O3PdSr2 (Immm, #71) (uniaxial strain ∥ [001]: +2%) was studied in WC, where its volume per atom equals 14.9 Å3/atom. In experiments on unstrained O3PdSr2 (Immm), the volume is 15.10 Å³/atom (diffraction).
Within DFT-r2SCAN, CdSn5O6 (Cmm2) is found to have a calculated VBM–CBM gap of 0.23 eV.
high quartz (O2Si) was studied in DFT-r2SCAN, where its formation enthalpy equals -2.92 eV per atom. As measured, O2Si (phase not stated) has a formation enthalpy of -908.3 kJ/mol, or -3.138 eV/atom (298 K).
KCr2TiF11 (C2/m) was studied in PBE+U, where its lattice constant a equals 8.977 angstrom, its b lattice parameter equals 7.482 angstrom, its c equals 7.220 angstrom and its angle β between the conventional lattice vectors a and c equals 113.8 deg.
Within rVV10, GeS2Sn (P4mm, #99) is found to have a directionally averaged hole effective mass (harmonic mean) of 0.492 m0.
Within DFT-PBE, Heusler Rh2CuSn (Fm-3m) (+3.6% biaxial strain in the (001) plane, other dimensions held) is found to have an average nearest-neighbour interatomic distance of 2.758 angstrom, a minimum distance from Rh to its nearest neighbors of 2.758 angstrom and a largest Rh–ligand distance in the first coordination shell of 2.758 angstrom.
KLaO6Zr2 (I-42m, #121) (+1.6% biaxial (001) strain at constant perpendicular cell length) was studied in PET-MAD-S 1.6 (machine-learned potential), where its energy relative to the unstrained structure equals 7.432 meV per atom and its average in-plane stress (tensile positive) equals 5.187 GPa.
Within DFT-PBEsol, Ca4CdLi2Zn (R-3m, #166) ((0001) in-plane biaxial strain of -1.5%) is found to have a lattice constant a of 5.251 angstrom, a c of 26.41 angstrom, a ρ of 2.780 g/cm^3, an average nearest-neighbour interatomic distance of 3.197 angstrom, a minimum distance from Ca to its nearest neighbors of 3.180 angstrom and a largest Ca–ligand distance in the first coordination shell of 3.745 angstrom.
Cr2MoS8W (P3m1, #156) (fixed V2WMoS8 cell) was studied in PBE+D3(BJ) (remark: doubtful), where its average nearest-neighbour interatomic distance equals 2.359 angstrom and its Cr-site bond length averaged over the 6 nearest neighbours equals 2.315 angstrom.
A nanosheet of SSeSn was studied in DFT-PBEsol, where its calculated minimum direct band gap equals 1.374 eV.
Within DFT-HSE06, Al3B2GaN6 (P1, #1) is found to have a calculated VBM–CBM gap of 5.93 eV.
GaInN2 (P-4m2, #115) (uniaxial strain ∥ [110]: +2%) was studied in PBE+D4, where its volume per atom equals 13.5 Å3/atom.
C5GeSi4 (R3m, #160) was studied in WC, where its conduction-band effective mass equals 0.37 m0.
A sheet of MoSeTe (-0.75% uniaxial strain in its plane, at right angles to a shortest lattice vector) was studied in Stillinger-Weber (force field), where its lowest optical phonon frequency at Γ (imaginary shown as negative) equals 136.4 1/cm.
Co22InC6 (F-43m) was studied in DFT-PBE, where its largest atomic spin magnetic moment equals 2.000 Bohr magnetons.
SrGa2 (P6/mmm) was studied in DFT-r2SCAN, where its C13 equals 17.88 GPa, its C33 equals 76.20 GPa, its C44 equals 29.48 GPa, its Poisson's ratio (Voigt–Reuss–Hill average) equals 0.195, its v_L (polycrystal) equals 4.438 km s⁻¹ and its transverse sound velocity v_t of the polycrystalline aggregate equals 2.732 km s⁻¹.